Computed values

Formula, Space group, System, expt., Theory, Remark, Result
AlGa5As6, No. 21, -2% biaxial strain in the (001) plane, -, MACE-MPA-0 (machine-learned potential), -, average volume per atom 23.2 Å³ per atom
diindium trioxide (In2O3), No. 164, -, In2O3 (R-3c): volume = 12.61 Å³/atom (diffraction), DFT-PBEsol, -, average volume per atom 12.6 Å³ per atom
ordered Zr0.5Ti0.5N, No. 123, -, -, DFT-PBEsol, -, electronic DOS in a window of about ±0.2 eV centered on the Fermi energy 0.405 states/eV per atom; mean magnitude of the group velocity on the Fermi surface 7.491 10⁵ m/s
β-molybdenum digermanide, No. 139, at 3 GPa, MoGe2 (Pnma) at ambient pressure: volume = 15.65 Å³/atom (diffraction), PET-OMAD-S (machine-learned potential), -, average volume per atom 14.6 Å³ per atom
SnCoCuBi, No. 156, on the lattice of AuCuCoSn, -, DFT-PBEsol, -, average nearest-neighbor distance 2.473 Å; mean distance d_avg of the 6 nearest atoms from the Bi site 2.606 Å
Sr2RuNbO6, P4/mmm, -, -, DFT-r2SCAN, doubtful: it includes the strain energy of another functional's geometry, ΔEf -2.70 eV atom⁻¹
BiFePb2O6, No. 225, at 5 GPa, -, DFT-PBEsol, not the ground state, net magnetization 0.29 Bohr magnetons per atom
tungsten(IV) telluride (WTe2), -, "nanosheet, -0.8% biaxial strain in its plane", -, DFT-PBE, -, computed bandgap 0.00 eV